C12H4B2Br2Cl4 (C2/c): calculated and measured properties

Volume
- experiment: 15.10 Å³/atom (173 K, diffraction)
- calculated, r²SCAN+rVV10: 14.55 Å³/atom